Computed values

RbB3O5 (C2/c) / r2SCAN meta-GGA / high-frequency dielectric constant ε∞ (r2SCAN): 2.59
DyYO2Te (P21/c), temperature: 300, mass of: Y, mass: 162.5 / Boltzmann equation in r2SCAN, with Y's mass set to 162.5 / wave-like tunneling fraction of the lattice thermal conductivity at room temperature from the Boltzmann transport equation in r2SCAN with the mass of one element altered: 6 % / relative weight of four-phonon processes in the scattering of heat-conducting phonons at room temperature after changing the mass of one atomic species (r2SCAN Boltzmann transport): 9 % / Λ50 at room temperature (phonon BTE, r2SCAN, mass of one element changed): 10.8 nm
Ba2SrMoO6 (Fm-3m) / the Bethe-Salpeter equation (on r2SCAN's bands) / Bethe-Salpeter binding energy Eb of the first singlet exciton: 1.016 eV / splitting between the lowest singlet and the lowest bright exciton: 486 meV / total oscillator strength of the first bright excitonic transition: 0.90 per nm³ / energy of the lowest singlet exciton relative to the lowest triplet: 326.4 meV
Ca2Pb (Pnma) / r2SCAN meta-GGA / volume per atom: 33 Å3/atom
La3Yb (Pm-3m) / linear response in PBEsol / λ: 0.94
ThSbN (P4/nmm) / r2SCAN+rVV10, for its lowest face / specific surface energy: 0.86 J/m2 / WF: 3.80 eV
RhAu3Sn4 (P2/m) / r2SCAN+rVV10 / formation energy: -0.2 eV per atom
YCCl (P21/c) / r2SCAN+rVV10 / current spin polarization P (majority minus minority): 0.0 % / RMS Fermi velocity vF,rms: 4.81 10⁵ m/s / minimum directional plasma frequency: 0.22 eV / ρλ: 42.1 10⁻¹⁶ Ω m² / best-axis resistivity scaling figure of merit ρ0 × λ: 27.2 10⁻¹⁶ Ω m² / intraband plasma frequency maximised over crystal directions: 3.16 eV
Ca2TlIn3 (P3m1) / r2SCAN meta-GGA / net spin moment: 0.0 μB per atom
CaMg2Cd2 (P4/mbm) / r2SCAN meta-GGA / formation energy: -0.1 eV per atom
hexagonal ZrO (P-62m) / PBEsol, at 300 K with vibrations / vibrationally corrected PBEsol equilibrium volume at room temperature: 12.70 Å3/atom; vs observed: ZrO (Fm-3m): volume = 12.33 Å³/atom (diffraction)
LiZnI5 (P2) / r2SCAN meta-GGA / calculated density: 3.83 g/cc / atomization energy per atom: 1.97 eV per atom